Simulation summary

| formula | space group | case | theory | remark | result | measured |
|---|---|---|---|---|---|---|
| WMoSiGe3 | Cm | +1% axial strain along [100] at fixed cross-section | SCAN | - | average DOS within approximately ±0.2 eV of the Fermi level 0.147 states/eV per atom | - |
| ScTiSi | P4/nmm | - | mBEEF | - | average DOS within approximately ±0.2 eV of the Fermi level 0.716 states/eV per atom | - |
| TaPd2 | Immm | - | r2SCAN+SOC | - | average DOS within approximately ±0.2 eV of the Fermi level 0.559 states/eV per atom; Fermi velocity averaged over the Fermi surface 5.268 10⁵ m/s | - |
| In2Ga2N3As | P3m1 | - | OFR2 | - | average DOS within approximately ±0.2 eV of the Fermi level 0.086 states/eV per atom | - |
| SrZn2Al2 | P4/mmm | - | r2SCAN meta-GGA | - | average DOS within approximately ±0.2 eV of the Fermi level 0.281 states/eV per atom; polarization-averaged intraband plasma energy 5.834 eV; Drude plasma frequency for light polarized in the basal plane 6.194 eV; ωp ∥ c 5.039 eV; bulk resistivity × MFP, directional mean 14.28 10⁻¹⁶ Ω m²; basal-plane ρλ 12.71 10⁻¹⁶ Ω m² | - |
| AgInSe2 | P3m1 | - | HSE06 hybrid DFT | - | average DOS within approximately ±0.2 eV of the Fermi level 0.093 states/eV per atom | - |
| La2NiZn | Amm2 | (001) biaxial strain, ε = +1.5% | r2SCAN meta-GGA | - | average DOS within approximately ±0.2 eV of the Fermi level 0.901 states/eV per atom; Fermi velocity averaged over the Fermi surface 2.469 10⁵ m/s; strain-induced change in total energy 2.068 meV per atom; average of the two in-plane principal stresses (tension taken as positive) 0.847 GPa | - |
| Fe3PbGe2 | P-6m2 | in the Fe3Sn2Pb lattice | HSE06 hybrid DFT | - | average DOS within approximately ±0.2 eV of the Fermi level 0.298 states/eV per atom; DOS spin polarization near EF -1.42 %; maximum atom-resolved spin moment 3.198 Bohr magnetons | - |
| ScZn2 | P-3m1 | - | DFT (PBEsol) | - | average DOS within approximately ±0.2 eV of the Fermi level 0.571 states/eV per atom; polarization-averaged intraband plasma energy 4.423 eV; Drude plasma frequency for light polarized in the basal plane 4.089 eV; ωp ∥ c 5.025 eV; bulk resistivity × MFP, directional mean 12.06 10⁻¹⁶ Ω m²; basal-plane ρλ 13.59 10⁻¹⁶ Ω m² | - |
| ZrAuAl2 | P4/mmm | - | HSE06 hybrid DFT | - | average DOS within approximately ±0.2 eV of the Fermi level 0.322 states/eV per atom; Fermi velocity averaged over the Fermi surface 7.196 10⁵ m/s; isotropic shear modulus μ (Hill approximation) 68.55 GPa; Hill Young's modulus EH 173.9 GPa; C11 204.3 GPa; C12 96.28 GPa | - |
| Ti2N | P-31m | - | r2SCAN meta-GGA | - | average DOS within approximately ±0.2 eV of the Fermi level 0.758 states/eV per atom | - |
| Au3AgZn4 | R-3m | - | AM05 | - | average DOS within approximately ±0.2 eV of the Fermi level 0.236 states/eV per atom | - |
| Hf2N | P-3m1 | - | r2SCAN meta-GGA | - | average DOS within approximately ±0.2 eV of the Fermi level 0.671 states/eV per atom; Fermi velocity averaged over the Fermi surface 3.483 10⁵ m/s | - |
| CsWBr6 | R-3m | +1.5% biaxial strain in the (0001) plane | r2SCAN+SOC | - | average DOS within approximately ±0.2 eV of the Fermi level 1.084 states/eV per atom; strain-induced change in total energy 1.073 meV per atom; average of the two in-plane principal stresses (tension taken as positive) 0.274 GPa | - |
| Ta2W2Co | I4/mmm | - | r2SCAN+rVV10 | not the ground state | average DOS within approximately ±0.2 eV of the Fermi level 0.476 states/eV per atom; DOS spin polarization near EF 42.81 %; maximum atom-resolved spin moment 1.688 Bohr magnetons | - |
| Ni2In3 | P-3m1 | +1.6% axial strain along [11-20] at fixed cross-section | mBEEF | - | average DOS within approximately ±0.2 eV of the Fermi level 0.321 states/eV per atom | - |
| MgLuYAl | F-43m | in the MgLaYAl lattice | DFT (PBEsol) | - | average DOS within approximately ±0.2 eV of the Fermi level 0.630 states/eV per atom; Fermi velocity averaged over the Fermi surface 3.975 10⁵ m/s | - |
| ZnHg2Cu3 | P-3m1 | - | HSE06 hybrid DFT | - | average DOS within approximately ±0.2 eV of the Fermi level 0.194 states/eV per atom | - |
| MoB3 | R-3m | +2.4% biaxial strain in the (0001) plane, other dimensions held | HSE06 hybrid DFT | - | average DOS within approximately ±0.2 eV of the Fermi level 0.100 states/eV per atom; strain-induced change in total energy 23.18 meV per atom; average of the two in-plane principal stresses (tension taken as positive) 16.34 GPa | - |
| In2Ga2NSb3 | P3m1 | - | SCAN+rVV10 | - | average DOS within approximately ±0.2 eV of the Fermi level 0.158 states/eV per atom | - |
| ScHfZr2 | Cmmm | - | OFR2 | - | average DOS within approximately ±0.2 eV of the Fermi level 1.424 states/eV per atom; Fermi velocity averaged over the Fermi surface 3.387 10⁵ m/s | - |
| Ta4Nb5 | P-3m1 | - | r2SCAN meta-GGA | - | average DOS within approximately ±0.2 eV of the Fermi level 1.353 states/eV per atom | - |
| La4O | Pm-3m | (110) plane strained biaxially by -2.4%, remaining dimensions unchanged | DFT (PBEsol) | - | average DOS within approximately ±0.2 eV of the Fermi level 1.005 states/eV per atom; strain-induced change in total energy 13.39 meV per atom; average of the two in-plane principal stresses (tension taken as positive) -3.514 GPa | - |
| TiW5Sb2 | P-4m2 | - | HSE06 hybrid DFT | - | average DOS within approximately ±0.2 eV of the Fermi level 0.407 states/eV per atom | - |
| ScNi4Cu | F-43m | P = 4 GPa | WC | - | average DOS within approximately ±0.2 eV of the Fermi level 1.024 states/eV per atom | - |
| RuPtGa2 | P4/mmm | - | DFT (PBEsol) | - | average DOS within approximately ±0.2 eV of the Fermi level 0.293 states/eV per atom; Fermi velocity averaged over the Fermi surface 5.499 10⁵ m/s; isotropic shear modulus μ (Hill approximation) 71.51 GPa; Hill Young's modulus EH 193.1 GPa; C11 307.0 GPa; C12 158.6 GPa | - |
| Hf4C | Pm-3m | - | DFT-LDA | doubtful | average DOS within approximately ±0.2 eV of the Fermi level 1.105 states/eV per atom | - |
| CaZr2Pt2 | I4/mmm | - | r2SCAN+SOC | - | average DOS within approximately ±0.2 eV of the Fermi level 0.462 states/eV per atom | - |
| Li3Ga | Fm-3m | P = 3 GPa | HSEsol | - | average DOS within approximately ±0.2 eV of the Fermi level 0.316 states/eV per atom; Fermi velocity averaged over the Fermi surface 9.863 10⁵ m/s | - |
| Ga2NP | R3m | ε_[1-100] = +2%, uniaxial | r2SCAN meta-GGA | - | average DOS within approximately ±0.2 eV of the Fermi level 0.055 states/eV per atom; strain-induced change in total energy 2.848 meV per atom; uniaxial stress σ (positive in tension) 3.000 GPa | - |
| TiNbN2 | Pmm2 | - | DFT (PBEsol) | - | average DOS within approximately ±0.2 eV of the Fermi level 0.599 states/eV per atom; Fermi velocity averaged over the Fermi surface 2.892 10⁵ m/s; isotropic shear modulus μ (Hill approximation) 186.9 GPa; Hill Young's modulus EH 464.7 GPa; polarization-averaged intraband plasma energy 3.955 eV; bulk resistivity × MFP, directional mean 10.76 10⁻¹⁶ Ω m² | Ti0.5Nb0.5N (alloy, Fm-3m): plasma energy 8.57 eV (film, ellipsometry) |
| VAuGa | P-62m | - | LAK | not the ground state | average DOS within approximately ±0.2 eV of the Fermi level 0.554 states/eV per atom; DOS spin polarization near EF 69.09 %; maximum atom-resolved spin moment 2.243 Bohr magnetons | - |